compound; symmetry; case; functional; result; measured
Pd₂Co₃Fe₃; P4mm, tetragonal; under 3 GPa; GGA-PBEsol; "a-axis length 2.762 Å; cell length c 12.33 Å; theoretical density 9.838 g/cm³; mean NN distance 2.438 Å; minimum distance from Fe to its nearest neighbors 2.357 Å; longest Fe–X distance (X = first-shell neighbor) 2.837 Å"; -
AlNb₂C MAX phase; P6₃/mmc, hexagonal; -; r²SCAN; "a-axis length 3.102 Å; cell length c 13.94 Å; theoretical density 6.427 g/cm³; mean NN distance 2.354 Å"; a = 3.107, c = 13.888 Å (X-ray diffraction), density = 6.5 g/cm³
SnHf₃Cd₄O₁₂; P1̄, triclinic; +3% strain applied along the [001] axis; r²SCAN; "a-axis length 5.457 Å; b 5.605 Å; cell length c 8.187 Å; theoretical density 8.593 g/cm³; mean NN distance 2.117 Å; minimum distance from O to its nearest neighbors 2.053 Å"; -
Cd2Hg3S5; R3m; -2.4% uniaxial strain along [1-100]; HSE; "a-axis length 4.122 Å; cell length c 51.45 Å; theoretical density 6.382 g/cm³; mean NN distance 2.552 Å; minimum distance from Hg to its nearest neighbors 2.559 Å; longest Hg–X distance (X = first-shell neighbor) 2.563 Å"; -